- Hf2 Se1 Te5 Zr1 (space group P3m1), at p = 8 GPa: optB88-vdW cell volume per atom 26.0 Å³ per atom
- Au1 Ca2 Pd1 (space group Fm-3m), (110) biaxial strain, ε = -1%: DFT-PBEsol cell volume per atom 21.6 Å³ per atom
- Co2STe (space group P-4m2): hybrid DFT (HSE06) cell volume per atom 17.3 Å³ per atom
- O1 Sr1 (space group P63/mmc), initially P63/mmc: DFT-PBEsol cell volume per atom 19.8 Å³ per atom; vs expt.: O1 Sr1 (Fm-3m): volume 17.18 Å³/atom (diffraction)
- K1 Li1 O1 (space group Cmce): mBEEF cell volume per atom 14.8 Å³ per atom
- Co1 Pd3 (space group P4/mmm): CHGNet 0.3.0 (machine-learned potential) cell volume per atom 14.4 Å³ per atom
- Ag2 Ga3 Li1 O6 (space group C2/m): DFT (r2SCAN) cell volume per atom 11.6 Å³ per atom
- LuAlTa2O8 (space group P2/m): r2SCAN+rVV10 cell volume per atom 11.4 Å³ per atom
- Cl1 O1 Tl1 (space group Pmmn): HSE06+D3(BJ) cell volume per atom 20.3 Å³ per atom
- Ta1 W2 (space group Fd-3m): TPSS cell volume per atom 17.1 Å³ per atom
- ordered GaAs0.4Sb0.6 (space group R3m): PET-OMAD-S (machine-learned potential) cell volume per atom 26.2 Å³ per atom
- ordered Ge0.25Si0.75 (space group P-6m2): DFT-PBEsol cell volume per atom 20.6 Å³ per atom
- Cr1 Rb1 S2 (space group R3m), (10-10) biaxial strain, ε = -2%: PBEsol0 cell volume per atom 20.3 Å³ per atom
- Al4 Ba1 S4 Se4 Sr1 (space group C222), at p = 6 GPa: PET-OMat-S (machine-learned potential) cell volume per atom 23.6 Å³ per atom
- As2 Hg1 Na2 Rb2 (space group R-3m): DFT (LDA) cell volume per atom 32.7 Å³ per atom
- MgNbVO2F8 (space group Cm): r2SCAN+rVV10 cell volume per atom 14.6 Å³ per atom